Computed values

| compound | symmetry | case | measured | method | result |
|---|---|---|---|---|---|
| orthorhombic ReW<sub>2</sub>O<sub>9</sub> | Cmmm, orthorhombic | - | - | PET-OMat-S (machine-learned potential) | isotropic shear modulus μ (Hill approximation) 130.5 GPa; E<sub>VRH</sub> 327.3 GPa; Poisson's ratio from the Hill-averaged bulk and shear moduli 0.254; speed of sound (longitudinal, polycrystalline) 7.616 km/s; transverse sound velocity v<sub>t</sub> of the polycrystalline aggregate 4.373 km/s; θ<sub>D</sub> from elastic constants 597.8 K |
| Ti4Nb4Si5Ge3 | Pm | - | - | PET-OMat-S (machine-learned potential) | isotropic shear modulus μ (Hill approximation) 53.29 GPa; E<sub>VRH</sub> 140.9 GPa; Poisson's ratio from the Hill-averaged bulk and shear moduli 0.322; speed of sound (longitudinal, polycrystalline) 5.831 km/s; transverse sound velocity v<sub>t</sub> of the polycrystalline aggregate 2.987 km/s; θ<sub>D</sub> from elastic constants 395.2 K |
| orthorhombic HfZr<sub>2</sub>SiO<sub>8</sub> | Cmm2, orthorhombic | - | - | MACE-MPA-0 (machine-learned potential) | isotropic shear modulus μ (Hill approximation) 102.5 GPa; E<sub>VRH</sub> 263.7 GPa; Poisson's ratio from the Hill-averaged bulk and shear moduli 0.286; speed of sound (longitudinal, polycrystalline) 7.479 km/s; transverse sound velocity v<sub>t</sub> of the polycrystalline aggregate 4.097 km/s; θ<sub>D</sub> from elastic constants 598.9 K |
| monoclinic Au<sub>7</sub>TlO<sub>4</sub> | C2/m, monoclinic | - | - | SevenNet-l3i5 (machine-learned potential) | isotropic shear modulus μ (Hill approximation) 7.34 GPa; E<sub>VRH</sub> 21.11 GPa; Poisson's ratio from the Hill-averaged bulk and shear moduli 0.438; speed of sound (longitudinal, polycrystalline) 2.360 km/s; transverse sound velocity v<sub>t</sub> of the polycrystalline aggregate 0.783 km/s; θ<sub>D</sub> from elastic constants 99.33 K |
| Pt2PdNiSi4 | Pm | - | - | MACE-MPA-0 (machine-learned potential) | isotropic shear modulus μ (Hill approximation) 67.27 GPa; E<sub>VRH</sub> 177.4 GPa |
| cubic ZrBaO<sub>3</sub> | - | at 4 GPa | ZrBaO3 (Pm-3m) at ambient pressure: shear modulus 103 GPa, Young's modulus 240.5 GPa (polycrystal, 96% dense, 298 K), Poisson's ratio 0.31 | GGA-PBEsol | isotropic shear modulus μ (Hill approximation) 103.8 GPa; E<sub>VRH</sub> 261.2 GPa; C12 91.74 GPa; C44 87.73 GPa; Poisson's ratio from the Hill-averaged bulk and shear moduli 0.259 |
| tetragonal Al<sub>2</sub>PAs | P-4m2, tetragonal | - | - | GGA-PBEsol | isotropic shear modulus μ (Hill approximation) 42.47 GPa; E<sub>VRH</sub> 108.1 GPa; C11 144.6 GPa; C12 33.52 GPa; C13 60.14 GPa |
| wurtzite CdTe | P63mc | - | CdTe (F-43m): shear modulus 13.9 GPa (polycrystal); CdTe (zincblende, F-43m): Young's modulus 37 GPa | MACE-MPA-0 (machine-learned potential) | isotropic shear modulus μ (Hill approximation) 11.72 GPa; E<sub>VRH</sub> 31.44 GPa; C11 49.78 GPa; C12 28.60 GPa; C13 20.29 GPa; C33 60.01 GPa |
| tetragonal ZrTiPb<sub>2</sub>O<sub>6</sub> | P4/mmm, tetragonal | - | PbZr0.5Ti0.5O3 (alloy): shear modulus 30 GPa (ceramic, sample possibly porous) | SevenNet-l3i5 (machine-learned potential) | isotropic shear modulus μ (Hill approximation) 78.17 GPa; E<sub>VRH</sub> 202.2 GPa; C11 268.9 GPa; C12 126.0 GPa; C13 99.24 GPa; C33 279.1 GPa |
| rutile GeO<sub>2</sub> | - | - | shear modulus 150.9 GPa (rutile, 293 K, Hill average of single-crystal elastic constants, ultrasonic pulse), Young's modulus 378 GPa (tetragonal), C11 337.2 GPa (rutile structure, 298 K), C12 188.2 GPa (single crystal, ultrasonics), C13 187.4 GPa (rutile structure, 298 K) | GGA-PBEsol | isotropic shear modulus μ (Hill approximation) 133.5 GPa; E<sub>VRH</sub> 335.7 GPa; C11 296.2 GPa; C12 171.9 GPa; C13 166.9 GPa |
| hexagonal MgB<sub>2</sub> | - | - | shear modulus 115.6 GPa (polycrystal, 295 K, resonant ultrasound spectroscopy), Young's modulus 273.5 GPa (ceramic, resonant ultrasound spectroscopy) | MACE-MPA-0 (machine-learned potential) | isotropic shear modulus μ (Hill approximation) 113.1 GPa; E<sub>VRH</sub> 274.7 GPa; C11 395.9 GPa; C12 90.70 GPa; C13 39.48 GPa; C33 326.9 GPa |
| Ti3Mn3InSb | Amm2 | - | - | PET-OMat-S (machine-learned potential) | isotropic shear modulus μ (Hill approximation) 44.55 GPa; E<sub>VRH</sub> 112.3 GPa; Poisson's ratio from the Hill-averaged bulk and shear moduli 0.260; speed of sound (longitudinal, polycrystalline) 4.486 km/s; transverse sound velocity v<sub>t</sub> of the polycrystalline aggregate 2.554 km/s; θ<sub>D</sub> from elastic constants 331.6 K |
| RuIrCuPt | P4mm | - | - | SevenNet-l3i5 (machine-learned potential) | isotropic shear modulus μ (Hill approximation) 67.85 GPa; E<sub>VRH</sub> 181.9 GPa; C11 384.7 GPa; C12 130.0 GPa; C13 152.8 GPa; C33 183.9 GPa |
| orthorhombic SnGePb | Imm2, orthorhombic | - | - | PET-OMat-S (machine-learned potential) | isotropic shear modulus μ (Hill approximation) 18.33 GPa; E<sub>VRH</sub> 47.03 GPa; Poisson's ratio from the Hill-averaged bulk and shear moduli 0.283; speed of sound (longitudinal, polycrystalline) 3.075 km/s; transverse sound velocity v<sub>t</sub> of the polycrystalline aggregate 1.692 km/s; θ<sub>D</sub> from elastic constants 172.6 K |
| cubic TlInPt | F-43m, cubic | - | - | PET-OMAD-S (machine-learned potential) | isotropic shear modulus μ (Hill approximation) 19.07 GPa; E<sub>VRH</sub> 53.36 GPa; C11 114.3 GPa; C12 74.74 GPa; C44 18.62 GPa; Poisson's ratio from the Hill-averaged bulk and shear moduli 0.399 |
| monoclinic Ni<sub>2</sub>Co<sub>5</sub>Fe<sub>7</sub> | P2/m, monoclinic | - | - | MACE-MPA-0 (machine-learned potential) | isotropic shear modulus μ (Hill approximation) 82.96 GPa; E<sub>VRH</sub> 217.9 GPa |
| KCl | - | - | shear modulus 9.44 GPa, Young's modulus 24 GPa (single crystal, 298 K, forged), C11 40.5 GPa (298 K, isothermal), C12 6.9 GPa (sylvite, single crystal, 298 K), C44 6.31 GPa (NaCl type, single crystal, 298 K, adiabatic) | revPBE | isotropic shear modulus μ (Hill approximation) 7.99 GPa; E<sub>VRH</sub> 19.93 GPa; C11 27.30 GPa; C12 6.02 GPa; C44 6.59 GPa |
| orthorhombic W<sub>6</sub>TaTi | Pmmm, orthorhombic | - | - | PET-MAD-S 1.6 (machine-learned potential) | isotropic shear modulus μ (Hill approximation) 97.57 GPa; E<sub>VRH</sub> 252.9 GPa; Poisson's ratio from the Hill-averaged bulk and shear moduli 0.296; speed of sound (longitudinal, polycrystalline) 4.444 km/s; transverse sound velocity v<sub>t</sub> of the polycrystalline aggregate 2.393 km/s; θ<sub>D</sub> from elastic constants 314.2 K |
| wurtzite SiGe | - | - | - | GFN1-xTB (tight binding) | isotropic shear modulus μ (Hill approximation) 38.04 GPa; E<sub>VRH</sub> 97.73 GPa; ΔE (vs. Cm phase) 23.93 meV atom⁻¹ |
| GeSi7 | P-4m2 | - | - | GFN1-xTB (tight binding) | isotropic shear modulus μ (Hill approximation) 44.69 GPa; E<sub>VRH</sub> 113.7 GPa; C11 149.8 GPa; C12 38.66 GPa; C13 61.41 GPa |
| monoclinic NiAl<sub>2</sub>Co | Cm, monoclinic | - | - | SevenNet-l3i5 (machine-learned potential) | isotropic shear modulus μ (Hill approximation) 63.64 GPa; E<sub>VRH</sub> 170.4 GPa; Poisson's ratio from the Hill-averaged bulk and shear moduli 0.339; speed of sound (longitudinal, polycrystalline) 6.677 km/s; transverse sound velocity v<sub>t</sub> of the polycrystalline aggregate 3.296 km/s; θ<sub>D</sub> from elastic constants 479.1 K |
| tetragonal TaAs | I4<sub>1</sub>md, tetragonal | - | - | SevenNet-l3i5 (machine-learned potential) | isotropic shear modulus μ (Hill approximation) 72.45 GPa; E<sub>VRH</sub> 192.8 GPa; C11 286.4 GPa; C12 185.0 GPa; C13 146.4 GPa; C33 214.4 GPa |
| cubic Al<sub>4</sub>Sb<sub>3</sub>As | P-43m, cubic | - | - | PET-MAD-S 1.6 (machine-learned potential) | isotropic shear modulus μ (Hill approximation) 29.99 GPa; E<sub>VRH</sub> 76.01 GPa; C11 81.01 GPa; C12 41.14 GPa; C44 39.43 GPa |
| delta-HAlO<sub>2</sub> | Pmn2<sub>1</sub>, orthorhombic | - | shear modulus 145.2 GPa (single crystal, Brillouin scattering), longitudinal speed of sound 10.04 km/s (single crystal, 295 K, Brillouin scattering), transverse speed of sound 6.41 km/s (single crystal, 295 K, Brillouin scattering) | PET-OMAD-S (machine-learned potential) | isotropic shear modulus μ (Hill approximation) 151.9 GPa; E<sub>VRH</sub> 352.7 GPa; Poisson's ratio from the Hill-averaged bulk and shear moduli 0.161; speed of sound (longitudinal, polycrystalline) 10.29 km/s; transverse sound velocity v<sub>t</sub> of the polycrystalline aggregate 6.541 km/s; θ<sub>D</sub> from elastic constants 1119 K |
| rhombohedral MoTa<sub>3</sub>O<sub>6</sub> | R3, rhombohedral | - | - | PET-OMat-S (machine-learned potential) | isotropic shear modulus μ (Hill approximation) 34.58 GPa; E<sub>VRH</sub> 98.60 GPa; C11 231.1 GPa; C12 218.8 GPa; C13 193.3 GPa; C33 331.1 GPa |
| trigonal NbSi<sub>4</sub>C<sub>5</sub> | P3m1, trigonal | - | - | PET-OMAD-S (machine-learned potential) | isotropic shear modulus μ (Hill approximation) 63.83 GPa; E<sub>VRH</sub> 173.5 GPa; C11 392.7 GPa; C12 87.13 GPa; C13 116.5 GPa; C33 428.4 GPa |
| cubic InS | Fm-3m, cubic | on the lattice of InSe | - | PET-MAD-S 1.6 (machine-learned potential) | isotropic shear modulus μ (Hill approximation) 16.70 GPa; E<sub>VRH</sub> 44.19 GPa; C11 54.14 GPa; C12 35.33 GPa; C44 24.53 GPa |
| tetragonal NiCoFe<sub>2</sub> | P4mm, tetragonal | - | - | MACE-MPA-0 (machine-learned potential) | isotropic shear modulus μ (Hill approximation) 51.36 GPa; E<sub>VRH</sub> 138.3 GPa; C11 258.5 GPa; C12 51.05 GPa; C13 135.8 GPa; C33 195.8 GPa |
| rhombohedral SnMgN<sub>2</sub> | R3m, rhombohedral | - | - | MACE-MPA-0 (machine-learned potential) | isotropic shear modulus μ (Hill approximation) 56.62 GPa; E<sub>VRH</sub> 148.2 GPa; C11 219.8 GPa; C12 91.63 GPa; C13 70.16 GPa; C33 258.3 GPa |
| cubic ScFe<sub>3</sub>C | Pm-3m, cubic | on the lattice of Fe3AlC | - | MACE-MPA-0 (machine-learned potential) | isotropic shear modulus μ (Hill approximation) 74.77 GPa; E<sub>VRH</sub> 202.3 GPa; C11 393.6 GPa; C12 148.0 GPa; C44 53.00 GPa; Poisson's ratio from the Hill-averaged bulk and shear moduli 0.353 |
| tetragonal BaNa<sub>2</sub>NCl | P4/mmm, tetragonal | - | - | PET-OMat-S (machine-learned potential) | isotropic shear modulus μ (Hill approximation) 19.80 GPa; E<sub>VRH</sub> 48.64 GPa; C11 59.87 GPa; C12 16.57 GPa; C13 12.42 GPa; C33 66.05 GPa |
| B1 LiCl | - | - | shear modulus 19.23 GPa (rock salt, 295 K, Hill average of single-crystal constants, ultrasonic pulse), Young's modulus 47.97 GPa (NaCl structure, polycrystal, 298 K, Voigt-Reuss-Hill average of single-crystal constants, from single-crystal elastic constants), C11 49.4 GPa (rock-salt, single crystal, 298 K), C12 22.8 GPa (rock-salt, single crystal, 298 K), C44 24.95 GPa (single crystal, 300 K) | SCAN | isotropic shear modulus μ (Hill approximation) 25.14 GPa; E<sub>VRH</sub> 61.54 GPa; C11 66.72 GPa; C12 22.40 GPa; C44 27.34 GPa |